Task: estimate the GW (G0W0@PBE) result for antifluorite potassium telluride.
Answer: calculated band gap E_g 3.56 eV

Q: What does optB88-vdW give for HfC (space group Immm)?
A: The calculated band gap E_g is 0.00 eV.

Q: What does LDA give for Al2PAs (space group R3m)?
A: The calculated band gap E_g is 1.31 eV.

Q: What does HSE06@PBE give for a (100) slab of Ga2AlAs3 (gallium aluminum arsenide) (space group Imm2, No. 44) (6.0 Å thick film)?
A: The calculated band gap E_g is 0.83 eV.

Task: estimate the rVV10 result for ZnWO4 (zinc tungstate) (space group P2/c, No. 13).
Answer: calculated band gap E_g 2.91 eV

Task: estimate the r2SCAN+rVV10 result for FeCoB (iron cobalt boride) (space group Fmmm, No. 69).
Answer: calculated band gap E_g 0.00 eV

Task: estimate the HSE06@PBE result for zinc-blende SnSi.
Answer: calculated band gap E_g 0.92 eV

Q: What does BLYP give for a (11-20) slab of VN (vanadium nitride) (space group P6_3mc, No. 186) (5.9 Å thick film)?
A: The calculated band gap E_g is 0.00 eV.
In experiments on bulk VN (NaCl type, Fm-3m), the band gap is 0 eV (a metal, no gap).

Task: estimate the PBEsol result for a (010) slab of Ta2O5 (tantalum pentoxide) (space group Pmmn, No. 59) (13.0 Å thick film) (remark: doubtful: the cell's symmetry or starting geometry may have kept it from a lower structure).
Answer: calculated band gap E_g 0.93 eV
Experimentally, bulk Ta2O5 (Amm2) has a band gap of 4.0 eV (powder, diffuse reflectance).

Q: What does HSE06@PBE give for Rb2CaHfSe4 (rubidium calcium hafnium selenide) (space group C2/m, No. 12)?
A: The calculated band gap E_g is 1.94 eV.

Task: estimate the PBEsol result for the L12 MgAg3(111) surface (9.4 Å thick film).
Answer: calculated band gap E_g 0.00 eV

Q: What does HSE06 give for a sheet of WSSe (space group R3m) (2 layers)?
A: The calculated band gap E_g is 1.53 eV.
Experiment gives WSSe (R3m) an optical gap of 1.84 eV (film, 1 layer, photoluminescence band centre).

Q: What does PBE0@PBE give for HfGeO4 (hafnium germanate) (space group Cmmm, No. 65)?
A: The calculated band gap E_g is 4.30 eV.

Q: What does PBEsol give for the (10-10) surface of CoAl (space group R-3m) (4.7 Å film)?
A: The calculated band gap E_g is 0.00 eV.
In experiments on bulk CoAl (Pm-3m), the band gap is 0 eV (metallic, no gap).

Task: estimate the r2SCAN+rVV10 result for HfTe2 (hafnium ditelluride) (space group C2/m, No. 12).
Answer: calculated band gap E_g 0.00 eV

Task: estimate the PBEsol result for the intermetallic Ni2Au3Al3(110) surface (space group P4mm, No. 99) (9.2 Å thick film).
Answer: calculated band gap E_g 0.00 eV

Task: estimate the PBE result for the CsNiCl3-type cesium cadmium bromide(10-10) surface (13.2 Å thick film).
Answer: calculated band gap E_g 3.03 eV
When bulk CsCdBr3 (P63/mmc) is measured, the optical gap is 4.1 eV (experimental value quoted from earlier work).

Task: estimate the PBEsol result for In3Al3SbP2As3 (space group P31m, No. 157).
Answer: calculated band gap E_g 0.73 eV

Q: What does rev-vdW-DF2 give for a sheet of PbSnO2 (lead tin oxide) (space group Pmma, No. 51) (2L)?
A: The calculated band gap E_g is 1.44 eV.

Task: estimate the r²SCAN result for Si (silicon).
Answer: calculated band gap E_g 0.78 eV
Experimentally, it has a band gap of 1.12 eV (diamond structure).

Task: estimate the r2SCAN+D3(BJ) result for a sheet of δ-GaSe (space group P63mc) (1 layer).
Answer: calculated band gap E_g 2.56 eV
In experiments on GaSe (P63mc), the band gap is 3.0 eV (film, 2 layers, 77 K, scanning tunnelling spectroscopy).

Task: estimate the PBEsol result for the (010) surface of Ta3Nb2C5 (space group Immm) (4.4 Å film).
Answer: calculated band gap E_g 0.00 eV

Q: What does PBEsol give for a (100) slab of HgTe (mercury telluride) (space group I-4m2, No. 119) (11.8 Å thick film)?
A: The calculated band gap E_g is 0.00 eV.
As measured, bulk HgTe (zincblende, F-43m) has a band gap of 0.0 eV (298 K, zero-gap, direct).

Task: estimate the r²SCAN result for GeSiO4 (space group P2_1, No. 4).
Answer: calculated band gap E_g 4.89 eV

Q: What does HSE06 give for MnTiO3 (space group R3c) (remark: not the ground state)?
A: The calculated band gap E_g is 2.68 eV.

Q: What does HSE06@PBE give for the MgZn3S2Se2(11-20) surface (space group P3m1, No. 156) (5.9 Å thick film)?
A: The calculated band gap E_g is 3.56 eV.

Q: What does r2SCAN0 give for Sc2AlGaO6 (scandium aluminum gallium oxide) (space group Cm, No. 8)?
A: The calculated band gap E_g is 6.91 eV.

Q: What does PBEsol give for the intermetallic HfSn(001) surface (space group P2_13, No. 198) (8.4 Å thick film)?
A: The calculated band gap E_g is 0.00 eV.

Q: What does HSE06 give for Be2CdZnTe4 (beryllium cadmium zinc telluride) (space group Cm, No. 8)?
A: The calculated band gap E_g is 2.69 eV.

Task: estimate the PW91 result for rock-salt scandium antimonide.
Answer: calculated band gap E_g 0.00 eV

Q: What does PBE give for a sheet of WMoTeS3 (remark: doubtful: the gap is so narrow that the bands may be crossed or inverted)?
A: The calculated band gap E_g is 0.11 eV.

Q: What does LAK give for KTlF3 (potassium thallium fluoride) (space group Fm-3m, No. 225)?
A: The calculated band gap E_g is 2.13 eV.